Computed values

crystal & space group & measured & method & result \\
\hline
orthorhombic barium vanadium trisulfide & Cmc2$_{1}$ & BaVS3 (P63/mmc): Néel temperature 30 K & DFT-r2SCAN & Neel temperature 36 K; mean-field critical temperature 124 K; Θ$_{CW}$ 118 K \\
monoclinic Fe$_{2}$BaSe$_{3}$ & Pm & Fe2BaSe3 (Pnma): Néel temperature 254.6 K (roughly, by neutron diffraction, on a powder), highest magnon energy 198 meV (the centre of the highest band, at 5 K, by inelastic neutron scattering, on a powder) & DFT-r2SCAN & Neel temperature 476 K; mean-field critical temperature 1390 K; Θ$_{CW}$ 210 K; bandwidth of spin-wave excitations 319 meV; speed of the fastest magnons 43 km s⁻¹; slowest spin-wave velocity v$_{sw}$ 12 km s⁻¹ \\
Ga-1212 (GaCu$_{2}$YSr$_{2}$O$_{7}$) & - & - & DFT-r2SCAN & Neel temperature 236 K; mean-field critical temperature 399 K; Θ$_{CW}$ -328 K; bandwidth of spin-wave excitations 468 meV; speed of the fastest magnons 150 km s⁻¹ \\
LaTiSe3 & Pnma & - & DFT-r2SCAN & Neel temperature 48 K; mean-field critical temperature 85 K; Θ$_{CW}$ -63 K; bandwidth of spin-wave excitations 50 meV; speed of the fastest magnons 22 km s⁻¹; slowest spin-wave velocity v$_{sw}$ 7.2 km s⁻¹ \\
monoclinic strontium nickel molybdate & P2$_{1}$/c & Sr2NiMoO6 (I4/m): Néel temperature 71 K & r2SCAN+U & Neel temperature 33 K; mean-field critical temperature 60 K; Θ$_{CW}$ -73 K; bandwidth of spin-wave excitations 17 meV; speed of the fastest magnons 12 km s⁻¹ \\
monoclinic sodium manganese orthosilicate & Pc & - & r2SCAN+U & Neel temperature 2.1 K; mean-field critical temperature 4.7 K; Θ$_{CW}$ -6.0 K \\
monoclinic Fe$_{2}$K$_{2}$Rb$_{4}$O$_{5}$ & C2/m & - & DFT-r2SCAN & Neel temperature 45 K; mean-field critical temperature 396 K; Θ$_{CW}$ -399 K; bandwidth of spin-wave excitations 29 meV; speed of the fastest magnons 14 km s⁻¹; slowest spin-wave velocity v$_{sw}$ 3.1 km s⁻¹ \\
orthorhombic FeBaO$_{3}$ & Cmcm & FeBaO3 (cubic perovskite, Pm-3m): Néel temperature 111 K (spin-spiral antiferromagnetic order) & r2SCAN+U & Neel temperature 31 K; mean-field critical temperature 421 K; Θ$_{CW}$ -446 K \\